DFT results

1. GaAl3Te6 in P21: DD-r2SCANH with spin-orbit coupling smallest vertical gap relative to the band gap Eg, both from DD-r2SCANH 0.40 eV
2. stishovite (silicon(IV) oxide) in P4_2/mnm: HSE theoretical direct band gap 7.77 eV, ρ 4.29 g cm⁻³; vs experimental value: optical gap = 8.75 eV (single crystal, 290 K, optical absorption threshold), density = 4.2874 g/cm³ (stishovite, 298 K, X-ray diffraction)
3. Ag8Cd3GdInS4Sn3Te12 in Pm: r2SCAN+rVV10 formation energy per atom -0.35 eV per atom
4. Ge16Hf7NiO48 in P2: r²SCAN V/N 13.7 A^3/atom
5. AlMg6SbTe7Zn in Pmn2_1: r2SCAN+rVV10 bulk modulus 42 GPa
6. Ga33O47 in Pm: r²SCAN shear modulus of elasticity 72 GPa, E-modulus 188 GPa
7. N4TaZr3 in R-3m, hydrogen at an interstitial site: r²SCAN H–host binding energy for a single guest atom -1.26 eV, relaxation volume of one H interstitial 3.6 Å3, Δμ_tot of the cell upon incorporation of a single H atom 0.00 μ_B
8. chromium sesquioxide in Pbcn, ion: Cu, by: interstitial, directions: 1: a search for hops corrected in HSE06 (with a learned potential, which alone relaxed some or all structures) lowest barrier to long-range interstitial Cu migration with the HSE06 hybrid functional 0.35 eV